First-principles data

| Formula | Symmetry | Case | Functional | Remark | Result | measured |
|---|---|---|---|---|---|---|
| CuCo$_3$NbTa | R3m | -1.5% (0001) biaxial strain | PBEsol | - | volume 12.2 Å³/atom | - |
| AlScSi | I4/mmm | - | r2SCAN | - | energy of formation -0.61 eV/atom | - |
| ZrV$_3$S$_5$Te$_3$ | P3m1 | - | HSE12s | - | largest spin moment on one atom 1.796 μB | - |
| CaCdCu4O6 | Pmm2 | -1.5% biaxial strain in the (100) plane | PBEsol | - | density of states within about 0.4 eV of the Fermi level 0.286 states/eV per atom; energy relative to the unstrained cell 1.768 meV/atom; mean in-plane stress, positive in tension -1.601 GPa | - |
| Nb$_3$Ta$_4$ | I4/mmm | - | r2SCAN | - | lowest optical phonon at the zone centre (negative if imaginary) 43.91 cm⁻¹ | - |
| ordered W$_{0.5}$Mo$_{0.5}$S$_{1.5}$Se$_{0.5}$ | P3m1 | - | r2SCAN+D3(BJ) | - | volume 18.5 Å³/atom | - |
| CaSrBaF$_6$ | Imm2 | - | PBEsol | - | bulk modulus 72 GPa | - |
| Zn$_3$Ir$_6$MoCr$_2$ | Cmmm | - | MACE-MPA-0 (machine-learned potential) | - | bulk modulus 254 GPa | - |
| rock-salt cadmium selenide | - | -1% (001) biaxial strain | AM05 | - | density of states within about 0.2 eV of the Fermi level 0.290 states/eV per atom; mean Fermi velocity 4.180 10⁵ m/s | - |
| Cu$_3$PSe$_4$ (copper selenophosphate) | I$\bar{4}$2m | - | PBEsol | without LO-TO splitting | top optical phonon 350 cm-1 | - |
| Al$_2$GaN$_3$ | P6$_3$mc | - | HSE06 | - | computed band gap 4.58 eV | Al2GaN3 (alloy, P63mc): band gap 4.87 eV (film, optical transmittance and reflectance) |
| GaNbO$_4$ (gallium niobate) | P2/c | - | TASK | - | mean electron mass 1.13 m_e | - |